DFT results

Crystal; Symmetry; Case; Functional; Remark; Result; measured
hexagonal Ga3PAs2(10-10); P63mc; 3.4 Å thin film; HSE06@PBE; -; calculated smallest direct gap 2.616 eV; -
L12 PtAu3; -; -; WC; doubtful; mean Fermi velocity 6.917 10⁵ m/s; -
tetragonal Zn2SiGeAs4; I-4; -; DFT (PBE); -; volume 23 Å³/atom; -
Hf2Ta3; C2/m; (110) surface, 8.8 Å film; MACE-MPA-0 (machine-learned potential); -; surface energy 2.2 J/m2; -
trigonal MgZn3O4; P3m1; Al at the Zn position (site 5 of 6), sublattice concentration 1/18; DFT (PBEsol); doubtful; substitution energy -2.8 eV; -
orthorhombic Ba4ZrSnTi2O12; Pmm2; -; DFT (PBEsol); -; formation energy -3.0 eV/atom; -
monoclinic ZnWO4(001); P2/c; 10.0 Å thin film; DFT (PBE); -; surface energy 0.8 J/m2; -
AlSb; -; slab cut parallel to the (100) plane, ≈14 Å thick, Sb → Bi substitution at the outermost Sb sites; DFT (PBE); -; density of states within about 0.2 eV of the Fermi level 0.444 states/eV per atom; -
marcasite-type NiAs2; -; -; DFT (PBEsol); -; volume 16 Å³/atom; volume = 16.29 Å³/atom (diffraction)
SnGeBi4Te8; C2/m; -; DFT (LDA); -; mean electron effective mass 0.11 m_e; -
Sb2Se3; -; neutral Se vacancy defect (3-fold site) in a sheet, 35 atoms per supercell; HSE06@PBE; -; "calculated widest gap near the Fermi level 0.641 eV; calculated gap between filled and empty levels 0.641 eV"; -
rhombohedral InGa3O6; R3; -; DFT (PBE); -; "density 6.462 g/cm³; mean distance to the nearest neighbour 1.975 Å; lattice constant a 5.189 Å; lattice constant c 13.88 Å; mean distance from Ga to its 6 nearest neighbours 2.040 Å"; -
rutile SnO2(110); -; 6.8 Å thin film; DFT (LDA); -; surface energy 1.2 J/m2; -
monoclinic PbCdHgSeTe2; Cm; -; DFT (r2SCAN); -; mean electron effective mass 0.25 m_e; -
SrMgScCd; P4mm; -; SevenNet-l3i5 (machine-learned potential); -; "shear modulus (Hill average) 14.22 GPa; Young's modulus (Hill average) 37.54 GPa; elastic constant C11 42.95 GPa; elastic constant C12 31.54 GPa; elastic constant C13 28.15 GPa; elastic constant C33 50.40 GPa"; -
cubic Te(001); Pm-3m; 19.2 Å thin film; DFT (PBEsol); -; work function 4.7 eV; Te (hexagonal, P3121): work function = 4.95 eV
monoclinic Sc3Al2N5; C2/m; neutral Al-on-Sc antisite defect (site 1 of 2), pure-element reservoirs, 30-atom supercell; PET-MAD-S 1.6 (machine-learned potential); -; formation energy 1.7 eV; -
TiS2; I-42d; (110) surface, 9.5 Å film; HSE03; -; electron affinity 5.0 eV; -
CuPt-ordered Ga2PAs(11-20); -; 4.0 Å thin film; DFT (LDA); -; electron affinity 3.7 eV; -
triclinic BaFe2P2O8(100); P-1; 12.1 Å thin film; DFT (r2SCAN); -; calculated band gap 0.3 eV; bulk BaFe2P2O8 (R-3): optical gap = 1.5 eV (optical spectroscopy)
pyrite-type IrS2(001); -; 11.3 Å thin film; DFT (PBEsol); -; "mean distance to the nearest neighbour 2.304 Å; distance between the film's outermost nuclei 9.883 Å; shortest distance between two atoms 2.290 Å"; -
rhombohedral Y2ScAlN4(11-20); R3m; 6.6 Å thin film; DFT (PBE); -; ionization energy 3.2 eV; -
cubic CsPbBr3; -; -; DFT (r2SCAN); -; hole mass (harmonic mean over directions) 0.178 m_e; CsPbBr3 (Pnma): hole mass = 0.26 m_e (angle-resolved photoelectron spectroscopy)
monoclinic Zr2SSe3; Cm; 2D sheet, layer count 2; MACE-MPA-0+D3(BJ) (machine-learned potential); -; cleavage energy 0.4 J/m2; -
tetragonal LuTaO4; I41/amd; -; DFT (PBEsol); -; volume 14 Å³/atom; LuTaO4 (P2/c): volume = 11.92 Å³/atom (diffraction)
trigonal TiMoN2(10-10); P-3m1; 12.2 Å thin film; DFT (PBE); -; density of states within about 0.2 eV of the Fermi level 0.428 states/eV per atom; -
CoMnP2; Pmn21; (010) surface, 15.3 Å film; DFT (PBEsol); doubtful; surface energy 3.1 J/m2; -
triclinic K2Li8TaNbO10; P1; -; SevenNet-0 (machine-learned potential); -; bulk modulus 64 GPa; -
monoclinic YNbO4(001); P2/c; 7.9 Å thin film; DFT (PBE); -; electron affinity 3.4 eV; -
cubic KTaO3; Pm-3m; As at the O position, sublattice concentration 1/24; PBE0; -; "calculated gap between filled and empty levels 0.000 eV; net spin moment of the cell 1 μB; largest spin moment on one atom 0.420 μB"; -
Sc3In4GaBAl3N12; P3; neutral Li interstitial, 24-atom cell, from the pure elements; r2SCAN+rVV10; -; formation energy 1.2 eV; -
TaNbN2; P-6m2; (11-20) surface, 4.5 Å film; DFT (PBE); -; work function 4.1 eV; -